With PET-MAD-S 1.6 (machine-learned potential), we obtain for Hf4ZrCN4 (space group R3m) (-1% biaxial strain in the (0001) plane) a strain energy of 2.940 meV atom⁻¹ and an average in-plane stress (σxx + σyy)/2 (tensile > 0) of -3.992 GPa.

Calculations on hexagonal GeSb4Te7 (-2.4% biaxial strain in the (0001) plane) with rVV10 yield a lattice strain perpendicular to the (0001) planes of 2.641 %.

With DFT-PBEsol, we obtain for SnSi5C6 (space group P3m1) (+4.5% uniaxial strain along [0001]) a mean transverse normal strain of -0.413 %.

Calculations on OsSbS (space group P2_1/c) with DFT-PBEsol yield a shortest center-to-vertex distance in the Os coordination polyhedron of 2.329 angstrom and a longest Os–neighbour distance in the first coordination sphere of 2.810 angstrom.

Experimentally, CuO (tenorite, C2/c) has a density of 6.4 g/cm³. With DFT-PBEsol, we obtain for CuO (space group P42/mmc) a density of 6.192 g cm⁻³, an average distance from each atom to its closest neighbor of 1.927 angstrom, a unit cell dimension a of 2.895 angstrom, a length of lattice vector c of 5.090 angstrom and an average Cu-site bond length (4 nearest neighbors) of 1.927 angstrom.

Calculations on As4SeO (space group Pc) (at 4 GPa) with rev-vdW-DF2 yield a unit cell dimension a of 6.064 angstrom, a b-axis length of 10.42 angstrom, a length of lattice vector c of 3.726 angstrom, a density of 5.847 g cm⁻³, an average distance from each atom to its closest neighbor of 2.279 angstrom and a shortest center-to-vertex distance in the O coordination polyhedron of 1.735 angstrom.

With DFT-PBE, we obtain for AgBS2 (space group I-42d) a density of 4.648 g cm⁻³, an average distance from each atom to its closest neighbor of 2.107 angstrom, a unit cell dimension a of 5.487 angstrom, a length of lattice vector c of 8.676 angstrom and an average Ag-site bond length (4 nearest neighbors) of 2.555 angstrom.

With DFT-PBE, we obtain for TiCr2Ge6 (space group C222) (-1.5% biaxial strain in the (001) plane) a net magnetic moment μ of 0.22 Bohr magnetons per atom.

Calculations on AlInGa4P4As2 (space group Cm) (-2% biaxial strain in the (100) plane) with DFT-PBEsol yield an average volume per atom of 21.1 Å^3/atom.

With DFT-PBEsol, we obtain for In2TaVO8 (space group Amm2) (+2.4% uniaxial strain along [010]) a computed energy gap of 3.13 eV.

Calculations on HfMoCo2Si2 (space group Pmn2_1) with DFT-PBE yield a density of 9.224 g cm⁻³, an average distance from each atom to its closest neighbor of 2.398 angstrom, a unit cell dimension a of 3.645 angstrom, a b-axis length of 6.253 angstrom, a length of lattice vector c of 7.084 angstrom and an average Hf-site bond length (11 nearest neighbors) of 2.762 angstrom.

Calculations on TiSiC2 (space group R3m) with PET-MAD-S 1.6 (machine-learned potential) yield an average volume per atom of 11.7 Å^3/atom.

In experiments on Mo (Im-3m), the bulk modulus is 272.5 GPa (298 K, isothermal). Calculations on Mo (space group Im-3m) with DFT-PBE yield a bulk elastic modulus of 258 GPa.

With DFT (LDA), we obtain for Ca3Cd8 (space group Im-3m) (remark: doubtful) a density of electronic states g(E) within roughly 0.4 eV on either side of the Fermi level of 0.482 states/eV per atom.

Calculations on ordered AlP0.6As0.4 (space group R3m) with DFT-r2SCAN yield a hole effective mass (harmonic mean over directions) of 0.379 m₀.

In the lab, Ga2Se3 (Cc) shows a = 6.661, b = 11.652, c = 6.649 Å (X-ray powder diffraction, on the paper's own axes). Calculations on β-Ga2Se3 (space group Cc) with DFT-PBEsol yield a unit cell dimension a of 6.664 angstrom, a b-axis length of 11.66 angstrom, a length of lattice vector c of 6.653 angstrom, a density of 5.109 g cm⁻³, an average distance from each atom to its closest neighbor of 2.400 angstrom and a conventional unit cell angle β of 108.9 degrees.